{"formula": "monoclinic Pt3NiGeSi3", "sg": "Pm, No. 6", "xc": "PET-OMat-S (machine-learned potential)", "cell volume per atom [Å3/atom]": 15.0}
{"formula": "cubic NaH (sodium hydride)", "sg": "Fm-3m, No. 225", "case": "biaxial ε_∥ = -1.5%, (001) plane", "xc": "DFT (PBEsol)", "softest optical mode frequency at q = 0 (negative if unstable) [cm⁻¹]": 481.4, "mean electronic dielectric constant ε_∞": 3.263, "n_∞ (orientational average)": 1.806, "n_e − n_o": 0.014, "experiment": "unstrained NaH (B1, Fm-3m): refractive index 1.47 (at 589 nm)"}
{"formula": "vanadium aluminum carbide MAX phase", "sg": "P6_3/mmc, No. 194", "xc": "r2SCAN meta-GGA", "density of electronic states g(E) within roughly 0.2 eV on either side of the Fermi level [states/eV per atom]": 0.548}
{"formula": "orthorhombic WTi2VO8", "sg": "Pmmm, No. 47", "xc": "SevenNet-0 (machine-learned potential)", "remark": "doubtful: it relaxed to a cell whose proportions differ from the given one's by over 8%", "cell volume per atom [Å3/atom]": 11.1}
{"formula": "rhombohedral ordered Ta0.5Nb0.5C", "sg": "R-3m, No. 166", "case": "+2.25% biaxial strain in (0001), no Poisson relaxation", "xc": "DFT (PBE)", "density of electronic states g(E) within roughly 0.2 eV on either side of the Fermi level [states/eV per atom]": 0.341, "mean Fermi velocity ⟨v_F⟩ [10⁵ m/s]": 7.275}
{"formula": "trigonal ordered In0.5Al0.5N", "sg": "P3m1, No. 156", "case": "uniaxial [0001] strain of +1%", "xc": "DFT (PBE)", "average strain perpendicular to the loading direction [%]": -0.250}
{"formula": "orthorhombic ordered Na0.5Li0.5BiO3", "sg": "Cmmm, No. 65", "xc": "DFT (PBE)", "D_calc [g/cc]": 6.569, "average distance from each atom to its closest neighbor [angstrom]": 2.194, "lattice parameter a [angstrom]": 8.061, "unit cell dimension b [angstrom]": 8.109, "unit cell dimension c [angstrom]": 4.206, "mean distance between the bismuth site and the 6 closest atoms [angstrom]": 2.126}
{"formula": "hcp Ni", "sg": "P63/mmc", "xc": "DFT (PBEsol)", "cell volume per atom [Å3/atom]": 10.4, "experiment": "Ni (Fm-3m): volume 10.94 Å³/atom (293 K, diffraction)"}
{"formula": "CoTiAl2", "sg": "P4/mmm", "xc": "DFT (PBE)", "density of electronic states g(E) within roughly 0.2 eV on either side of the Fermi level [states/eV per atom]": 0.782, "mean Fermi velocity ⟨v_F⟩ [10⁵ m/s]": 3.156, "largest atomic spin magnetic moment [Bohr magnetons]": 0.084}
{"formula": "tetragonal ordered GaP0.5Sb0.5", "sg": "P-4m2, No. 115", "xc": "PBE+D3(BJ)", "elastic tensor component C44 [GPa]": 49.82}
{"formula": "BaHfO2F2", "sg": "R3m", "case": "at 4.5 GPa", "xc": "PET-OMAD-S (machine-learned potential)", "cell volume per atom [Å3/atom]": 13.8}
{"formula": "monoclinic ordered Ge0.25Si0.75", "sg": "P2/m, No. 10", "case": "uniaxial [100] strain of -0.5%", "xc": "GFN1-xTB (tight binding)", "softest optical mode frequency at q = 0 (negative if unstable) [cm⁻¹]": 67.43}